Computed values

NiSbTe4 [P2/m] was studied in RPBE, where its density of states N(E) averaged over approximately EF ± 0.2 eV equals 0.586 states/eV per atom.

Within DFT (PBEsol), wurtzite aluminum phosphide [P6_3mc] (at 3 GPa) is found to have a minimum optical phonon frequency ω_min at the Γ point (imaginary modes negative) of 91.52 cm^-1 and a mean high-frequency relative permittivity of 8.393. Experiment gives AlP (cubic, F-43m) at ambient pressure an electronic permittivity of 7.6.

Within DFT (PBE), In3AlGa2Sb6 [P31m] (remark: without LO-TO splitting) is found to have a top zone-centre optical mode of 280 cm^-1.

niobium arsenide [I4_1md] (on the lattice of NbP) was studied in DFT (PBE), where its minimum optical phonon frequency ω_min at the Γ point (imaginary modes negative) equals 159.7 cm^-1.

Ga2BP3 [Imm2] was studied in r2SCAN+D4, where its hole effective mass (harmonic mean over directions) equals 0.246 mₑ.

Ge2N2O [Cmc2_1] was studied in DFT (PBE), where its electron effective mass m* equals 0.31 mₑ.

MnCuAl4 [I422] was studied in optB88-vdW, where its magnetic moment equals 0.2 μ_B/atom.

Within r2SCAN meta-GGA, Ti2W2AlC3 [P3m1] (-2% uniaxial strain along [0001]) is found to have a lattice parameter a of 3.062 Å, a lattice constant c of 23.24 Å, a crystal density of 9.267 g/cc, an average nearest-neighbour interatomic distance of 2.203 Å, a shortest C–neighbor distance in the first coordination shell of 2.072 Å and a longest C–X distance (X = first-shell neighbor) of 2.216 Å.

Within r2SCAN meta-GGA, a sheet of Ga6TeSe2S3 (-0.8% uniaxial strain along a shortest lattice vector) is found to have an electron effective mass m* of 0.20 mₑ.

ordered Mg2Ge0.5Si0.5O4 [P3m1] was studied in DFT (PBEsol), where its compression modulus equals 118 GPa.

Y2ScGaN4 [R3m] was studied in HSE03, where its theoretical Eg^dir equals 2.208 eV.

Within DFT (PBEsol), h-ScN [P63/mmc] is found to have an average volume per atom of 13 Å3/atom. In the lab, ScN (Fm-3m) shows a volume of 11.39 Å³/atom (diffraction).